DFT results

r²SCAN run on ScAl3Te6 in R3 finished: average volume per atom = 28.1 Å³/atom
MACE-MPA-0 (machine-learned potential) run on double perovskite CdBa2TeO6 finished: average volume per atom = 15.5 Å³/atom
PET-MAD-S 1.6 (machine-learned potential) run on TaVB3 in Cmcm finished: average volume per atom = 9.1 Å³/atom
HSE12s run on La6Pt4CuAuIn6 in P-62m finished: average volume per atom = 24.2 Å³/atom
GGA-PBEsol run on Zr2Hf in P6/mmm, no. 191 finished: average volume per atom = 21.8 Å³/atom
GGA-PBEsol run on WPdP2 in P6_3/mmc, no. 194 finished: average volume per atom = 14.8 Å³/atom
HSE run on fluorite-type YH2 finished: average volume per atom = 11.7 Å³/atom; vs measured: volume = 11.71 Å³/atom (diffraction)
GGA-PBEsol run on Ba2Ga3Ge in P6/mmm finished: average volume per atom = 27.2 Å³/atom
r²SCAN run on ScSbO3 in R3m finished: average volume per atom = 14.8 Å³/atom
GGA-PBEsol run on Zr4N in Cmce, no. 64 finished: average volume per atom = 18.8 Å³/atom
GGA-PBEsol run on ZrCu2Te3 in C2/m, no. 12 finished: average volume per atom = 24.0 Å³/atom
GGA-PBEsol run on Cd4O2TeSe in I-4, no. 82 finished: average volume per atom = 22.4 Å³/atom
HSE run on Sb2Ge2O7 in C2/m, no. 12 finished: average volume per atom = 13.8 Å³/atom
r²SCAN run on Sr2NiGe in R3m finished: average volume per atom = 31.7 Å³/atom
HSE run on CrZrVHfN4 in Pmm2, no. 25 finished: average volume per atom = 10.6 Å³/atom
r²SCAN run on Ra2GeO4 in I4/mmm, no. 139 finished: average volume per atom = 16.0 Å³/atom
r²SCAN run on Y2Cu4Al3Ga in Amm2 finished: average volume per atom = 17.2 Å³/atom
GGA-PBEsol run on PbSn in I-4m2, no. 119 finished: average volume per atom = 29.2 Å³/atom
rev-vdW-DF2 run on SrAs2F8 in C2/m, no. 12 finished: average volume per atom = 15.1 Å³/atom
GGA-PBEsol run on SnCa4Te5 in I4/mmm, no. 139 finished: average volume per atom = 31.3 Å³/atom
r²SCAN run on Mo4Ta4Nb in Imm2, no. 44 finished: average volume per atom = 16.8 Å³/atom
PET-OMAD-S (machine-learned potential) run on Pt3W in Pmmn, no. 59 finished: average volume per atom = 15.0 Å³/atom
SevenNet-l3i5 (machine-learned potential) run on Ni2Cu2IrTa in Imm2, no. 44 finished: average volume per atom = 12.5 Å³/atom
r²SCAN run on YLi2RbCl6 in R-3, no. 148 finished: average volume per atom = 29.3 Å³/atom